Calculated properties

| Formula | Space group | Case | Functional | Result | experiment |
|---|---|---|---|---|---|
| CuIn4O7 | C2/m | - | r2SCAN | electronic density of states near the Fermi level (within about 0.4 eV) 0.080 states/eV per atom | - |
| SrH2S2 | P-3m1 | - | HSE06 | theoretical direct gap Eg,dir 4.858 eV | - |
| Sn2Ru | I4/mcm | - | PBEsol | atomic volume 19.2 Å^3/atom | volume = 19.37 Å³/atom (diffraction) |
| Na3VTe4 | I-43m | - | LDA | atomic volume 27.8 Å^3/atom | - |
| CH5NO2 | Pc | at 4 GPa | HSE06+D3 | atomic volume 7.4 Å^3/atom | - |
| Ba2OSe | P4/nmm | - | PBEsol | E_form -2.25 eV per atom | - |
| ordered Mg0.25Hg0.5Zn0.25Te | R3m | - | SCAN0 | theoretical direct gap Eg,dir 1.587 eV | - |
| Cu4CdCaO6 | P21/m | - | r2SCAN | calculated density 5.798 g/cm^3; mean NN distance 1.929 Å; lattice parameter a 3.595 Å; b-axis lattice constant 9.870 Å; c-axis lattice parameter 8.116 Å; lattice angle β of the conventional cell 90.01 ° | - |